1. MoTe2, sheet, two layers, turned 180°, Te over a hollow: LDA E$_{vac}$ − E$_{CBM}$ 4.04 eV
2. Cu2 S4 Sn1 Zn1 (No. 82): PBEsol (remark: doubtful: the gap is so narrow that the bands may be crossed or inverted) theoretical band gap 0.14 eV
3. Co1 Fe1 Ni2 Pd2 Pt2 (No. 47), 1 + 1 superlattice: EAM (force field) atomic volume 12.9 A^3/atom
4. Al2AsP (P3m1), 2 + 2 superlattice: PBEsol hole eff. mass (directional harmonic avg.) 0.338 m₀
5. CdZnSeTe (R3m): PET-OMat-S (machine-learned potential) atomic volume 29.7 A^3/atom
6. Ba1 O6 Ru1 Sr1 Ti1 (No. 99), 1 + 1 superlattice: PBE atomic volume 12.7 A^3/atom
7. WC-type TaC (No. 187): PBE atomic volume 11.6 A^3/atom [measured: TaC (Fm-3m): volume = 11.04 Å³/atom (diffraction)]
8. Hg2 Nb3 Zr3 (No. 150), 3 + 3 superlattice: LDA (remark: doubtful: it includes the strain energy of another functional's geometry) heat of formation -0.28 eV atom⁻¹
9. WVSeSTe2 (P3m1), 1 + 1 superlattice: PBE+D3(BJ) atomic volume 20.8 A^3/atom
10. Bi1 P1 Sc2 (No. 166): PBEsol mean density of states in a window of roughly ±0.4 eV centred on E$_F$ 0.520 states/eV per atom
11. Hf1 S1 Te1, two-dimensional (2D) nanosheet, two layers, parallel, Te over S: PBEsol (remark: doubtful) vacuum work function 4.93 eV
12. Cd2ZnHgS2Se2 (P3m1), 3 + 3 superlattice: Stillinger-Weber (force field) bulk elastic modulus 63 GPa
13. C1 N2 Nb1 Ta1 Ti1 (No. 1), 2 + 2 superlattice: AM05 mean density of states in a window of roughly ±0.4 eV centred on E$_F$ 0.440 states/eV per atom
14. Nb2 S1 Se1 Te2 (No. 156): rev-vdW-DF2 (remark: doubtful) mean density of states in a window of roughly ±0.4 eV centred on E$_F$ 0.772 states/eV per atom
15. Bi1 O3 Sc1 (No. 161): LAK (remark: doubtful: it includes the strain energy of another functional's geometry) heat of formation -2.61 eV atom⁻¹
16. Ge1 N2 O1 Si1 (No. 8), 1 + 1 superlattice: PBE density 3.639 g cm⁻³, average nearest-neighbor distance 1.730 Å, a-axis length 5.688 Å, unit-cell parameter b 9.201 Å, lattice constant c 5.048 Å, β angle of the conventional unit cell 90.52 deg